Calculated properties

| compound | symmetry | theory | volume [Å³/atom] | experimental value |
|---|---|---|---|---|
| samarium bismuth oxide (SmBiO₄) | C2/c | r2SCAN | 13.8 | - |
| Ca-Cu-Ag-Ga compound CaCuAgGa₂ | I4̄m2 | r2SCAN | 19.1 | - |
| magnesium nickel phosphide (MgNiP) | P4/nmm | r2SCAN | 14.0 | - |
| cesium plutonium ruthenium oxide (CsPuRuO₆) | P1̄ | r2SCAN | 16.4 | - |
| titanium indium antimonide (Ti₅InSb₂) | I4/mcm | r2SCAN | 18.6 | - |
| PdPt3Sb2 | C2/m | r2SCAN | 18.2 | - |
| Y2Ru5GeSi2 | P4/mbm | r2SCAN | 15.7 | - |
| Mn-Pt-Zn compound MnPt₄Zn₅ | Pmma | r2SCAN | 14.2 | - |
| nickel rhodium silicide (Ni₂RhSi₂) | C2/m | r2SCAN | 12.0 | - |
| Y₂Sc₂Ge₂O | I4/mmm | r2SCAN | 19.8 | - |
| BaRhSbF | P4/nmm | r2SCAN | 22.9 | - |
| Ba-Ag-Ga compound BaAg₂Ga | R3̄m | r2SCAN | 26.6 | - |
| barium platinum indium germanide (Ba₂Pt₄InGe₃) | P4̄m2 | r2SCAN | 21.6 | - |
| zirconium molybdenum gallium carbide (Zr₂Mo₄Ga₃C₃) | C2/c | r2SCAN | 14.1 | - |
| nickel iron oxide (NiFe₂O₄) | P4₁22 | r2SCAN+U | 10.4 | - |
| Ba-Au-Ga compound Ba₃Au₄Ga₂ | C2/m | r2SCAN | 28.3 | - |
| sodium magnesium zirconium selenide (Na₂MgZr₂Se₆) | C2/m | r2SCAN+rVV10 | 24.5 | - |
| Cu-Ag-Au compound CuAg₁₂Au₅ | C2/m | r2SCAN | 17.0 | - |
| Ta-Cr compound Ta₃Cr | Immm | r2SCAN | 16.4 | - |
| NpBr3·6H2O | P2/c | r2SCAN+rVV10 | 12.4 | - |
| strontium rhodium silicide (SrRh₂Si₂) | I4/mmm | r2SCAN | 18.0 | - |
| Ca₃B₂N₄ | Pnnm | r2SCAN | 14.5 | - |
| yttrium germanide (Y₂Ge₃) | P4/mbm | r2SCAN | 21.9 | - |
| BaTi8O16 | C2/c | r2SCAN+U | 12.3 | - |
| CuNiSeS | R3m | r2SCAN | 18.2 | - |
| C₆H₇N₃O₂ | P2₁/c | r2SCAN+rVV10 | 8.8 | volume = 9.12 Å³/atom (200 K, diffraction) |
| BaSc₂Sb₂O | P4/mmm | r2SCAN+rVV10 | 24.8 | - |
| Rb₃Cd₂Br₃Cl₄ | Immm | r2SCAN+rVV10 | 31.6 | - |
| C15 ThRu₂ | - | r2SCAN | 18.6 | volume = 18.67 Å³/atom (diffraction) |
| ScCoRhIn | F-43m | r2SCAN | 15.9 | - |
| sodium thallium magnesium bromide (NaTl₂MgBr₅) | Cmc2₁ | r2SCAN+rVV10 | 30.5 | - |
| Zr-Ta-Mo compound Zr₂TaMo₃ | R3̄m | r2SCAN | 18.7 | - |